{"formula": "Cs1 I5 Rb4", "sg": "Immm", "xc": "vdW-DF3-opt2", "calculated largest gap near EF [eV]": 3.579, "calculated electronic gap between occupied and empty levels [eV]": 3.579}
{"formula": "At4 Ta1", "sg": "C2/m", "case": "S replacing At (SAt) (site 3 of 3), on 1 of 24 sublattice sites", "xc": "PET-MAD-S 1.6+D3(BJ) (machine-learned potential)", "substitution energy [eV]": -0.03}
{"formula": "Co1 Ir1 Ti4(110)", "sg": "P4/mmm", "case": "8.5 Å thick film", "xc": "DFT-r2SCAN", "calculated band gap Eg [eV]": 0.00}
{"formula": "Rh5Ge2Si", "sg": "Pbam", "case": "(100) surface, 8.1 Å film", "xc": "DFT-HSE06", "remark": "doubtful: it includes the strain energy of another functional's geometry", "surface formation energy [J/m2]": 1.85}
{"formula": "Bi2 O7 Ti2(110)", "sg": "C2/m", "case": "16.7 Å thick film", "xc": "vdW-DF3-opt2", "remark": "doubtful: it includes the strain energy of another functional's geometry", "surface formation energy [J/m2]": 0.68}
{"formula": "Li2ScMnSe4", "sg": "P2/m", "case": "Bi substituting for Se (next to 3 Li, 2 Mn and 1 Sc), 1 in 16", "xc": "BEEF-vdW", "remark": "doubtful: it includes the strain energy of another functional's geometry", "substitution energy [eV]": 2.12}
{"formula": "Al2 B3 Ga3 P8", "sg": "P222", "case": "neutral B monovacancy (VB) (site 3 of 3), vs. pure elements, 32 atoms/cell", "xc": "DFT-r2SCAN", "formation enthalpy [eV]": 3.34}
{"formula": "Ag4 Ti1", "sg": "Immm", "xc": "DFT (LDA)", "density of states within about 0.4 eV of the Fermi energy [states/eV per atom]": 0.530}
{"formula": "Al2 Co3 Hf3 In1 Ir3", "sg": "Imm2", "xc": "BLYP", "net magnetization [μB per atom]": 0.25}
{"formula": "Ca2 Rh3 Zn1", "sg": "R-3m", "case": "neutral Rh monovacancy (VRh), vs. pure elements, 24 atoms/cell", "xc": "PET-OMAD-S (machine-learned potential)", "formation enthalpy [eV]": 1.34}
{"formula": "C1 Zr2(11-20)", "sg": "R-3m", "case": "8.3 Å thick film", "xc": "DFT-r2SCAN", "mean nearest-neighbour distance [angstrom]": 2.215, "film thickness t from the outermost nuclear positions [angstrom]": 6.628, "min. internuclear distance [angstrom]": 2.147}
{"formula": "Nb3 S4", "sg": "P-3m1", "case": "two-dimensional crystal, number of layers: 2", "xc": "vdW-DF", "density of states within about 0.2 eV of the Fermi energy [states/eV per atom]": 0.310}
{"formula": "CoNiAl3", "sg": "P3m1", "xc": "DFT-r2SCAN", "density of states within about 0.4 eV of the Fermi energy [states/eV per atom]": 0.535, "Co2Al3–Ni2Al3 mixing energy (P-3m1 endmembers as reference) [meV/atom]": -3.211}
{"formula": "Mg3 O8 Sn5", "sg": "Pm", "case": "neutral O monovacancy (VO) (site 4 of 8), vs. pure elements, 32 atoms/cell", "xc": "HSE06+D3(BJ)", "remark": "doubtful: it includes the strain energy of another functional's geometry", "formation enthalpy [eV]": 4.36}
{"formula": "Hf2 Si1 Zn1(110)", "sg": "P21/m", "case": "8.9 Å thick film", "xc": "BEEF-vdW", "density of states within about 0.2 eV of the Fermi energy [states/eV per atom]": 0.745}
{"formula": "Rh2CoCu2Al5", "sg": "Amm2", "xc": "DFT-PBEsol", "remark": "without LO-TO splitting", "ω_max(Γ) [cm^-1]": 357}
{"formula": "Ir1 Si1 Sr1(001)", "sg": "P213", "case": "9.7 Å thick film", "xc": "DFT-r2SCAN", "surface formation energy [J/m2]": 1.08}
{"formula": "Mg1 S4 Se1 Zn4", "sg": "Imm2", "case": "Ga replacing Mg (GaMg), on 1 of 5 sublattice sites", "xc": "DFT-PBEsol", "substitution energy [eV]": 2.73}
{"formula": "Ir1 Ni5", "sg": "C2/m", "xc": "MACE-MPA-0 (machine-learned potential)", "atomic volume [Å³/atom]": 11.6}
{"formula": "MgTa2O6", "sg": "P42/mnm", "lab value": "optical gap 4.28 eV (at an unstated temperature, from the absorption edge in transmission, on a single crystal)", "xc": "DSH", "calculated largest gap near EF [eV]": 5.510, "calculated electronic gap between occupied and empty levels [eV]": 5.510}
{"formula": "Co5 Mn2 Ni1", "sg": "Cmmm", "case": "Fe replacing Mn (FeMn), on 1 of 8 sublattice sites", "xc": "DFT-PBEsol", "unit-cell edge length a [angstrom]": 6.850, "lattice parameter b [angstrom]": 6.919, "c lattice constant [angstrom]": 3.450, "mean dopant–neighbour distance over the 12 closest atoms [angstrom]": 2.440, "atomic volume change ΔΩ/Ω0 [%]": -0.145}
{"formula": "Cu2 Mg1 S3 Si1 Te1", "sg": "Pmn21", "xc": "DFT-HSE06", "calculated band gap Eg [eV]": 2.32}
{"formula": "Ag1 Br1 Cl1", "sg": "P21/m", "xc": "HSE06+D3(BJ)", "calculated band gap Eg [eV]": 0.00}
{"formula": "NbSn2S6", "sg": "C2/m", "case": "Pb substituting for Sn, 1 in 12", "xc": "rVV10", "remark": "doubtful: the cells may differ in a second way, such as a distortion that only some of them made, so their differences needn't come from the stated change", "density of states within about 0.4 eV of the Fermi energy [states/eV per atom]": 0.252}
{"formula": "Bi2 Te3", "sg": "R3m", "case": "two-dimensional crystal, 1 ML", "xc": "DFT (LDA)", "hole eff. mass (directional harmonic avg.) [mₑ]": 0.224}
{"formula": "Cu1 S2 Y1", "sg": "P212121", "case": "P replacing S (PS) (site 1 of 2), on 1 of 16 sublattice sites", "xc": "r2SCAN+D3(BJ)", "remark": "doubtful: it includes the strain energy of another functional's geometry", "substitution energy [eV]": 2.47}
{"formula": "Ga1 In3 Sb4 Se4 Te8", "sg": "Pm", "xc": "PET-OMAD-S (machine-learned potential)", "remark": "doubtful: it includes the strain energy of another functional's geometry", "InSbSeTe2–GaSbSeTe2 mixing energy (R3m endmembers as reference) [meV/atom]": 6.042}
{"formula": "Ta6 Zn7", "sg": "R-3m", "xc": "DFT-r2SCAN", "density of states within about 0.4 eV of the Fermi energy [states/eV per atom]": 0.492}
{"formula": "Co6 Ge4 Sc1 Si2(10-11)", "sg": "P6/mmm", "case": "11.2 Å thick film", "xc": "DFT-HSE06", "density of states within about 0.2 eV of the Fermi energy [states/eV per atom]": 0.324}
{"formula": "Ga2 Ir1 Ti5", "sg": "I4/mmm", "xc": "DFT-r2SCAN", "unit-cell edge length a [angstrom]": 4.539, "c lattice constant [angstrom]": 12.02}
{"formula": "Mo8 Ta3 W1", "sg": "P1", "case": "vanadium replacing Mo (site 1 of 8), on 1 of 16 sublattice sites", "xc": "DFT-PBEsol", "density of states within about 0.4 eV of the Fermi energy [states/eV per atom]": 0.507}
{"formula": "Hf1 N3 Zr2", "sg": "P-6m2", "case": "neutral N monovacancy (VN) (site 3 of 3), vs. pure elements, 48 atoms/cell", "xc": "DFT-HSE06", "remark": "doubtful: it includes the strain energy of another functional's geometry", "formation enthalpy [eV]": 3.51}